Crystal	Symmetry	Case	Theory	Theoretical bandgap energy [eV]	measured
SrCaNBr	P63mc, No. 186	lattice fixed to that of SrCaNI	GW (G0W0 from HSE06)	3.18	-
Sr2LuPO6	Fm-3m, No. 225	C2/m symmetry prior to optimization	DD-RSH-CAM	8.33	-
NbZr3Ga2	Fmm2, No. 42	-	HSE12	0.00	-
YCuSe2	P2/m, No. 10	-	GW (G0W0 from r2SCAN)	1.44	-
FeCoNiPt	Pmmm	-	HSE06 hybrid DFT	0.00	-
TaW2Nb	C2/m, No. 12	-	r2SCAN+rVV10+SOC	0.00	-
BaSr2ZrSn2O9	P3m1	-	GW (G0W0 from r2SCAN)	5.14	-
GaAlNAs	P-4m2, No. 115	lattice fixed to that of GaAlNP	HSE06 hybrid DFT	0.00	-
Co2Sn3Ge	Pn-3m, No. 224	-	HSE06 hybrid DFT	0.00	-
PtAg3	Pm-3m	+2% uniaxial strain along [111]	HSEsol	0.00	-
Ruddlesden-Popper K3Zn2F7	-	+0.8% equibiaxial strain in (100)	HSE06 hybrid DFT	6.58	-
Hf3VP4	P3m1, No. 156	-	HSE06 hybrid DFT	0.00	-
Ti2Se	P4/nmm	-	DFT (PBEsol)	0.00	-
ScZrRuAu	P4mm, No. 99	-	vdW-DF3-opt2	0.00	-
ZrSSe	P3m1, No. 156	-	HSE06+D3(BJ)	1.33	ZrSSe (alloy, P-3m1): band gap = 1.32 eV (optical absorption)
InAl2S3	C2/m, No. 12	-	DD-r2SCANH	2.80	-